DFT results

1. wurtzite GaP [#186], (11$\bar{2}$0) surface, 7.6 Å slab: r²SCAN calculated lowest direct band-gap energy E$_{dir}$ 2.163 eV; vs observed: GaP (P63mc): band gap 2.19 eV (nanostructure, film, 10 K, photoluminescence excitation)
2. SnGeSeTe [#6], atomically thin sheet, 1L: HSE06@PBE calculated lowest direct band-gap energy E$_{dir}$ 1.154 eV
3. Cs2TeCl6 [Fm-3m]: rSCAN calculated lowest direct band-gap energy E$_{dir}$ 2.908 eV
4. Ta$_{2}$O$_{5}$ [#59]: PBE0@PBE calculated lowest direct band-gap energy E$_{dir}$ 5.359 eV; vs observed: Ta2O5 (Amm2): band gap 4.0 eV (powder, diffuse reflectance)
5. AlAs, (110)-oriented film, with a thickness of about 8 Å: BLYP calculated lowest direct band-gap energy E$_{dir}$ 1.808 eV
6. Sb$_{2}$SeTe$_{2}$ [#166], atomically thin sheet, 1L: HSEsol calculated lowest direct band-gap energy E$_{dir}$ 1.154 eV; vs observed: bulk Sb2SeTe2 (alloy, R-3m): band gap 0.24 eV (300 K, infrared transmission)
7. galena (PbS) [Fm-3m]: PBE calculated lowest direct band-gap energy E$_{dir}$ 0.290 eV; vs observed: smallest direct gap 0.41 eV (rocksalt, 300 K, direct)
8. InGaMgO$_{4}$ [#160], (11$\bar{2}$0) surface, 6.7 Å slab: PBE calculated lowest direct band-gap energy E$_{dir}$ 1.881 eV